At the HSE level, ordered Mg0.75Cd0.25Te (No. 215) (under 2 GPa) shows a computed E_gap of 2.88 eV. In experiments on Mg0.75Cd0.25Te (alloy, F-43m), the band gap is 2.8 eV (film). According to evGW@r2SCAN, Na4Be4AsP3 (No. 107) (under 6 GPa) has a computed E_gap of 2.65 eV. According to HSE, MgS (P42/mnm) (at 2 GPa) has a computed E_gap of 4.62 eV. At the SCAN0 level, B1 cadmium sulphide (+3% (111) biaxial strain, out-of-plane dimension fixed) shows a computed E_gap of 2.09 eV. When unstrained CdS (phase not stated) is measured, the band gap is 2.4 eV (direct, bulk). At the HSE level, TaGa2Al (No. 119) shows a computed E_gap of 0.00 eV. At the r2SCAN0 level, CdAl4As4S (No. 160) (-0.5% (10-10) biaxial strain) shows a computed E_gap of 3.07 eV. At the HISS level, Ca4Sn6AlZn (No. 1) shows a computed E_gap of 0.00 eV. According to r2SCAN0, SnZnSe2 (No. 160) (under 2 GPa) has a computed E_gap of 1.47 eV. At the HSE level, Mg2Cd2HgSe5 (No. 44) shows a computed E_gap of 1.86 eV. At the DD-r2SCANH level, Ba2SrH3O3Br3 (R3) (+1% uniaxial strain along [11-20]) shows a computed E_gap of 7.12 eV. According to TASK, KNa2BiBr6 (No. 146) (+1.6% (0001) biaxial strain) has a computed E_gap of 4.86 eV. At the LDA (VWN) level, KBeSb (No. 187) shows a computed E_gap of 0.66 eV.